Simulation summary

Formula, Symmetry, System, Method, Result, experiment
ScBiSbInO6, R3, -, DFT (PBEsol), bulk modulus 62 GPa, -
Zn2MgO3, I-4m2, "-2.25% biaxial strain in the (110) plane, other dimensions held", HSE12s, computed direct band gap 3.707 eV, "Zn2MgO3 (alloy, P63mc): band gap 3.99 eV (film, optical transmission)"